DFT results

Q: What does HSE06 give for BeZnTe₂ in P-4m2, #115 (+0.8% [110] uniaxial strain)?
A: The calculated min. direct gap is 2.811 eV.

Q: What does r2SCAN+D3(BJ)-ATM give for CdHg₂Zn₂Te₅ in R3m, #160?
A: The hole effective mass (harmonic mean over directions) is 0.110 m₀.

Task: estimate the PBEsol result for RbInBr₆ in P1, #1.
Answer: Hill shear modulus 2.61 GPa, isotropic Young's modulus in the Voigt–Reuss–Hill (VRH) scheme 6.77 GPa, Poisson's ratio (Hill) 0.296, longitudinal acoustic velocity (polycrystalline average) 1.579 km s⁻¹ and shear sound speed (polycrystalline) 0.850 km s⁻¹

Q: What does r2SCAN give for Ba₂CaB₂O₆ in C2/m, #12?
A: The lattice parameter along the a axis is 9.678 Å, the lattice constant b is 5.447 Å, the c lattice constant is 6.644 Å, the D_calc is 4.714 g/cm³, the average nearest-neighbor distance is 1.720 Å and the β (conventional cell) is 119.6 deg.
As measured, Ba2CaB2O6 (C2/m) has a = 9.636, b = 5.432, c = 6.635 Å (crystal structure determination by diffraction, on the paper's own axes).

Q: What does r2SCAN give for Al₄NPAs₂ in Pm, #6?
A: The average distance from the Al site to its first coordination shell is 2.189 Å.

Task: estimate the PET-OMat-S (machine-learned potential) result for CaYCo₂Ge₂ in P-3m1, #164 (remark: doubtful: it relaxed to a cell whose proportions differ from the given one's by over 8%).
Answer: E_f -0.46 eV atom⁻¹

Q: What does GFN1-xTB (tight binding) give for β-Sn in I4₁/amd, #141 ((100) plane strained biaxially by -1.2%) (remark: doubtful)?
A: The strain energy per atom is -95.56 meV atom⁻¹ and the direction-averaged in-plane stress σip (positive for tension) is 1.233 GPa.

Task: estimate the r2SCAN result for Ti₂ZrNi₄Sb₄ in I-42m, #121 (remark: without LO-TO splitting).
Answer: highest-frequency Γ mode without LO–TO splitting 272 1/cm

Q: What does r2SCAN give for tetragonal SnP (remark: without LO-TO splitting)?
A: The highest-frequency Γ mode without LO–TO splitting is 251 1/cm.

Task: estimate the SG4 result for YRh2GeAs in I4mm.
Answer: DOS within ~0.2 eV of EF 0.550 states/eV per atom

Q: What does LDA give for GaBr₂ in C2/m, #12 (remark: doubtful: it relaxed to a cell whose proportions differ from the given one's by over 8%; without LO-TO splitting)?
A: The highest-frequency Γ mode without LO–TO splitting is 313 1/cm.

Q: What does HSE06 give for antifluorite Rb₂Se in Fm-3m, #225?
A: The calculated energy band gap is 2.68 eV.

Q: What does r2SCAN give for GaAlS2Se in Cm (+2.4% uniaxial strain along [010])?
A: The lattice parameter along the a axis is 12.41 Å, the lattice constant b is 3.838 Å, the c lattice constant is 5.406 Å, the D_calc is 3.406 g/cm³, the average nearest-neighbor distance is 2.264 Å and the d_min(S–first shell) is 2.181 Å.

Task: estimate the HISS result for CaPdAl₆ in P4/mmm, #123.
Answer: cell volume per atom 19.2 Å3/atom

Q: What does HSE06 give for FePTe in P2₁/c, #14?
A: The calculated min. direct gap is 1.933 eV.

Q: What does r2SCAN give for Mo₃W in Pm-3n, #223?
A: The calculated energy band gap is 0.00 eV.